DFT results

Calculations on orthorhombic Al<sub>3</sub>GaN<sub>3</sub>P in Amm2, #38 (at 15 GPa) with LDA yield a calculated band gap of 0.00 eV. With HSE12+SOC, we obtain for tetragonal CoRuLaAs<sub>2</sub> in I-4m2, #119 a calculated band gap of 0.00 eV. Calculations on full-Heusler AuBa<sub>2</sub>Sb (+3% biaxial strain in the (001) plane) with rSCAN yield a calculated band gap of 0.74 eV. With vdW-DF2, we obtain for rhombohedral AgSr<sub>2</sub>NaCl<sub>6</sub> in R3, #146 a calculated band gap of 3.31 eV. With HISS, we obtain for tetragonal GeO in P4/nmm, #129 a calculated band gap of 3.18 eV. With LDA, we obtain for monoclinic Sn<sub>2</sub>ReTiS<sub>8</sub> in C2/m, #12 a calculated band gap of 0.00 eV. With GLLB-SC, we obtain for GeSiO4 in Cmmm (-0.8% biaxial strain in the (010) plane) a calculated band gap of 5.74 eV. With r2SCAN, we obtain for hexagonal ZnS in P6<sub>3</sub>mc, #186 (at 5 GPa) a calculated band gap of 2.98 eV. Experiment gives ZnS (sphalerite, F-43m) a band gap of 3.8 eV (p-type). With HSE06, we obtain for tetragonal ZrRb<sub>2</sub>Cl<sub>4</sub>Br<sub>2</sub> in I4/mmm, #139 (on the lattice of Rb2TiCl4Br2) a calculated band gap of 4.22 eV. When unstrained ZrRb2Cl4Br2 (alloy, Fm-3m) is measured, the optical gap is 3.78 eV (optical band gap). With PBEsol, we obtain for monoclinic Ag<sub>2</sub>SrBaS<sub>2</sub>Se in Cm, #8 a calculated band gap of 0.98 eV. Calculations on tetragonal Al<sub>2</sub>InScN<sub>4</sub> in P-4m2, #115 (+1.6% biaxial strain in the (001) plane) with HSEsol yield a calculated band gap of 3.03 eV. Calculations on orthorhombic LuMgNO in Pmma, #51 with PBEsol yield a calculated band gap of 1.18 eV. With HSE06+D3(BJ), we obtain for monoclinic ScIn<sub>2</sub>BiTe<sub>6</sub> in Cm, #8 a calculated band gap of 0.38 eV. Calculations on In3GaTe2SeS in Cm (+2.25% shear strain between [001] and [010]) with HSE06+D3(BJ) yield a calculated band gap of 1.13 eV. Calculations on AlAsO4 in I-4 (+2% biaxial strain in the (001) plane) with DD-r²SCANH yield a calculated band gap of 9.39 eV. Calculations on Mg2CdZn2Se5 in I-4m2 with PBEsol yield a calculated band gap of 1.36 eV. With HISS, we obtain for zinc-blende CoN a calculated band gap of 0.00 eV. Calculations on monoclinic HfMg<sub>2</sub>O<sub>4</sub> in C2/m, #12 (-0.75% biaxial strain in the (100) plane) with r²SCAN50 yield a calculated band gap of 8.80 eV. With HSE06, we obtain for NbRhSb in F-43m a calculated band gap of 0.00 eV. Calculations on CsBaF3 in R3c with HSE06 yield a calculated band gap of 7.65 eV. With HSE06, we obtain for wurtzite MgTe in P63mc a calculated band gap of 3.31 eV. In experiments on MgTe (P63mc), the band gap is 3.49 eV (β, wurtzite, direct). With r²SCANh, we obtain for tetragonal Sr<sub>2</sub>SeTe in P4/mmm, #123 a calculated band gap of 2.84 eV. Calculations on tetragonal Cd<sub>2</sub>GeSiBi<sub>4</sub> in I-4, #82 with SOGGA yield a calculated band gap of 0.00 eV. With PBEsol, we obtain for tetragonal SnSiO<sub>4</sub> in I-4, #82 (+4.5% biaxial strain in the (001) plane) a calculated band gap of 3.25 eV.